Calculated properties

Task: estimate the PBE+D3(BJ) result for rhombohedral InAlS₃ (R3c).
Answer: calculated lowest direct band-gap energy E_dir 1.494 eV

Q: What does Stillinger-Weber (force field) give for cubic CdTe?
A: The volume per atom is 34.0 Å³ per atom.
In experiments on it, the volume is 34.01 Å³/atom (diffraction).